{"compound": "LaHfIr₂", "space_group": "P4/mmm, #123", "method": "HSE06", "calculated band gap [eV]": 0.00}
{"compound": "Ti₂Ni₂GeSi", "space_group": "R3m, #160", "system": "constrained to the Ti₂Pt₂GeSi lattice", "method": "WC", "calculated band gap [eV]": 0.58}
{"compound": "Sb2O2S", "space_group": "P21/m", "method": "r²SCAN+D3(BJ)", "calculated band gap [eV]": 2.44}
{"compound": "BaLaIr2Ge6", "space_group": "Amm2", "method": "HSE06", "calculated band gap [eV]": 0.00}
{"compound": "Cs₂KInBrCl₃", "space_group": "Pm, #6", "method": "DSH+SOC", "calculated band gap [eV]": 5.44}
{"compound": "Hg₂Zn₃S₅", "space_group": "R3m, #160", "method": "evGW0@r²SCAN", "calculated band gap [eV]": 1.58}
{"compound": "Ga₅As₃Sb₂", "space_group": "R3m, #160", "method": "HSE06", "calculated band gap [eV]": 0.22, "observed": "GaAs0.6Sb0.4 (alloy, F-43m): band gap 0.95 eV (298 K, E0 transition; flash-evaporated films and bulk samples, optical measurement)"}
{"compound": "tetragonal YNbO₄", "space_group": "I4₁/a, #88", "method": "r²SCAN+D3(BJ)", "calculated band gap [eV]": 4.36, "observed": "YNbO4 (monoclinic fergusonite, C2/c): band gap 4.55 eV (powder, UV-vis diffuse reflectance)"}